DFT results

| compound | symmetry | case | measured | theory | computed E_gap [eV] |
|---|---|---|---|---|---|
| Hf6IrPt | Pm-3 | - | - | DFT-r2SCAN | 0.00 |
| (11-20)-oriented GaAl₅ surface | No. 187 | film 5.7 angstroms in thickness | - | optB88-vdW | 0.00 |
| (10-10)-oriented ordered Ta₀.₅Nb₀.₅N surface | No. 189 | film 10.3 angstroms in thickness | - | HSE12 | 0.00 |
| (10-11)-oriented RuPt surface | No. 166 | film 7.0 angstroms in thickness | - | HSE12s | 0.00 |
| ordered Sc₂Te₀.₅Se₂.₅ | No. 5 | - | - | SCAN | 1.21 |
| (10-10)-oriented MgCdZnS₃ surface | No. 186 | film 10.3 angstroms in thickness | - | DFT-HSE06 | 1.00 |
| (010)-oriented Sr₃Mg₂Al₄ surface | No. 12 | film 9.6 angstroms in thickness | - | HISS | 0.00 |
| SnB₂O₃F₂ | No. 157 | - | band gap 5.1 eV (powder, UV-vis reflectance) | DFT-HSE06 | 5.77 |
| VSnSe₄ | No. 10 | - | - | HSE06+D3(BJ) | 0.00 |
| MnSnSe₄ | No. 10 | - | - | PBEsol+DMFT | 0.00 |
| La3P2 | R-3m | - | - | DFT-r2SCAN | 0.00 |
| (11-20)-oriented CsBiSTe surface | No. 160 | film 8.7 angstroms in thickness | - | DFT-HSE06 | 2.40 |
| (001)-oriented RuIr surface | No. 51 | film 4.7 angstroms in thickness | - | DFT-HSE06 | 0.00 |
| Cr₄AgZnTe₈ | No. 216 | - | - | HISS | 0.00 |
| chalcopyrite CuGaTe₂ | - | - | band gap 1.23 eV (chalcopyrite) | DFT (LDA) | 0.31 |
| (010)-oriented Sc₂Se₃ surface | No. 11 | film 7.6 angstroms in thickness | bulk Sc2Se3 (Fddd): band gap 2.13 eV | DFT-HSE06 | 2.44 |
| ScNi₅ | No. 191 | - | - | vdW-DF-cx | 0.00 |
| (110)-oriented RuPtNi₃Al₅ surface | No. 99 | film 8.4 angstroms in thickness | - | DFT-HSE06 | 0.00 |
| Cu₂HfS₂Se | No. 12 | - | - | HSE12 | 1.96 |
| NiSe2 | P-3m1 | sheet, 2 layers | - | DFT (LDA) | 0.00 |
| (001)-oriented ScNi₈P₂ surface | No. 12 | film 6.7 angstroms in thickness | - | DFT-HSE06 | 0.00 |
| Sr₄RhPt | No. 15 | - | - | DFT-r2SCAN | 0.00 |
| CrP | No. 109 | - | - | OFR2 | 0.00 |
| (001)-oriented Pb₂O₃ surface | No. 14 | film 10.8 angstroms in thickness | - | r²SCAN+rVV10 | 1.32 |